{"compound": "ZrTiN2", "space_group": "P-6m2", "system": "1 + 1 superlattice", "method": "r²SCAN", "theoretical E_g [eV]": 0.00}
{"compound": "Ba2ZrTiO6", "space_group": "P4/mmm", "system": "1 + 1 superlattice", "method": "GW (G0W0 from PBE)", "theoretical E_g [eV]": 3.37, "experiment": "Ba2ZrTiO6 (alloy, Pm-3m): band gap 3.3 eV (diffuse reflectance)"}
{"compound": "Ag3Au3In2", "space_group": "P-6m2, No. 187", "method": "PBEsol", "formation energy from the elements [eV atom⁻¹]": -0.12}
{"compound": "rock-salt HfN", "space_group": "Fm-3m, No. 225", "method": "r²SCAN", "mean atomic volume [A^3/atom]": 11.6, "experiment": "volume 11.53 Å³/atom (diffraction)"}
{"compound": "trigonal LiNbO3", "method": "PBE", "a-axis lattice constant [Å]": 5.183, "lattice parameter c [Å]": 14.00, "mass density [g cm⁻³]": 4.523, "nearest-neighbor distance averaged over all atoms [Å]": 1.923, "average distance from Li to its 6 nearest neighbors [Å]": 2.171, "experiment": "a = 5.148, c = 13.863 Å (hexagonal axes), density 4.6 g/cm³"}
{"compound": "WSeTe", "system": "2D sheet, two layers, turned 180°, Te over a hollow", "method": "HSE06", "remark": "doubtful", "electron affinity [eV]": 4.35}
{"compound": "ordered In0.5Ga0.5P0.5As0.5", "space_group": "Pmm2, No. 25", "system": "1 + 1 superlattice", "method": "PBEsol+D3(BJ)", "shear sound speed (polycrystalline) [km s⁻¹]": 2.704, "θ_D from the mean sound velocity [K]": 311.9}
{"compound": "LuAuSn", "space_group": "P63mc", "method": "LDA", "mass density [g cm⁻³]": 12.70, "nearest-neighbor distance averaged over all atoms [Å]": 2.785, "a-axis lattice constant [Å]": 4.550, "lattice parameter c [Å]": 7.160, "average distance from Sn to its 10 nearest neighbors [Å]": 3.011}
{"compound": "ordered ZrSnS2Se0.5Te1.5", "space_group": "Cm, No. 8", "system": "1 + 1 superlattice", "method": "PBE+SOC", "electronic density of states near the Fermi level (within about 0.4 eV) [states/eV per atom]": 0.258}
{"compound": "CsSnCl2Br perovskite", "space_group": "P4/mmm, No. 123", "method": "PET-OMat-S (machine-learned potential)", "formation energy from the elements [eV atom⁻¹]": -1.54}
{"compound": "ordered YNbN2Se0.5S0.5", "space_group": "P3m1, No. 156", "system": "2 + 2 superlattice", "method": "PBEsol", "formation energy from the elements [eV atom⁻¹]": -1.46}
{"compound": "GaSe", "system": "sheet, two layers, turned 180°, Se over a hollow", "method": "HSE06", "theoretical E_g (direct) [eV]": 2.369}